Computed values

ordered GaSc₀.₅Al₁.₅N₂P in Cm, +2% (001) biaxial strain
functional: CAM-B3LYP
calculated smallest valence-to-conduction band gap at the same k-point: 3.815 eV

Ca₃AsClBr₂ in P4/mmm
functional: optB88-vdW
calculated smallest valence-to-conduction band gap at the same k-point: 1.708 eV

ordered CdSe₀.₂Te₀.₈ in I4̄, +4.5% [110]/[001] shear strain
functional: DFT (PBEsol)
calculated smallest valence-to-conduction band gap at the same k-point: 0.473 eV
experiment: unstrained CdSe0.2Te0.8 (alloy, F-43m): band gap = 1.43 eV (photoluminescence)

ordered Ga₀.₅Al₀.₅As₀.₇₅Sb₀.₂₅ in R3m, constrained to the Ga₂Al₂P₃Sb lattice
functional: GW (G₀W₀@HSE06)
calculated smallest valence-to-conduction band gap at the same k-point: 1.647 eV